Computed values

ordered In0.5Al0.5Sn (P4/mmm, tetragonal) was studied in PBEsol (remark: without LO-TO splitting), where its ω_max(Γ) equals 192 cm^-1.
Within r2SCAN+rVV10, Sr2Cu3O5 (Cmmm, orthorhombic) is found to have a ΔEf of -1.72 eV/atom.
CaCdF4 (I41/amd, tetragonal) (in the CaZnF4 lattice) was studied in HSE06, where its calculated Eg equals 6.68 eV.
Within SOGGA11, V2B3 (Cmcm, orthorhombic) (+2% equibiaxial strain in (001)) is found to have a density of states N(E) averaged over approximately EF ± 0.2 eV of 0.485 states/eV per atom, an E(ε) − E(0) of 11.51 meV atom⁻¹ and a mean biaxial stress (tension positive) of 10.45 GPa.
Within HSE06, MgZn3Te2SSe (Amm2, orthorhombic) is found to have a speed of sound (longitudinal, polycrystalline) of 4.228 km s⁻¹, a S-wave velocity of the polycrystalline material of 2.233 km s⁻¹ and an elastic Debye temperature θD of 250.8 K.
Within PBEsol, CaNiGeSi2 (I4mm, tetragonal) is found to have a cell volume per atom of 16.4 Å3/atom.
Cd3GeI8 (R-3m, rhombohedral) (+1% (0001) biaxial strain, out-of-plane dimension fixed) was studied in r2SCAN+rVV10, where its lowest Γ-point phonon frequency excluding acoustic modes (imaginary reported as negative) equals 37.28 cm^-1.
cubic VFeSb (2.5 GPa) was studied in r2SCAN, where its unit cell dimension a equals 5.725 Å, its ρ_calc equals 8.088 g/cm3, its mean distance to the closest neighbouring atom equals 2.479 Å and its average of the 8 shortest interatomic distances from the Fe site equals 2.479 Å. In experiments on VFeSb (F-43m) at ambient pressure, a = 5.82 Å (powder).
pyrite-type PtAs2 was studied in r2SCAN, where its cell volume per atom equals 18.1 Å3/atom. As measured, PtAs2 (Pa-3) has a volume of 17.70 Å³/atom (diffraction).
ZrHf2S2Se4 (C2/m, monoclinic) was studied in r2SCAN+rVV10, where its ΔEf equals -1.66 eV/atom.
Within r2SCAN, In5GaAs2Bi4 (C2) is found to have a cell volume per atom of 33.7 Å3/atom.
Within r2SCAN, Ga5Al2SbAs6 (R3m, rhombohedral) is found to have a cell volume per atom of 23.6 Å3/atom.
Within LDA, Cs2ZnF5 (P4/mmm) (remark: doubtful: the average over energy may be far from the value at the Fermi level itself, and can even change the other way) is found to have a density of states N(E) averaged over approximately EF ± 0.2 eV of 0.884 states/eV per atom.
Within PBEsol, W5Pt (Cmmm, orthorhombic) (remark: without LO-TO splitting) is found to have an ω_max(Γ) of 203 cm^-1.
Ga6PAs4Sb (Pmm2) was studied in GFN1-xTB (tight binding), where its lowest Γ-point phonon frequency excluding acoustic modes (imaginary reported as negative) equals 31.12 cm^-1.
CaZnO2 (P-4m2, tetragonal) was studied in PBEsol (remark: without LO-TO splitting), where its ω_max(Γ) equals 481 cm^-1.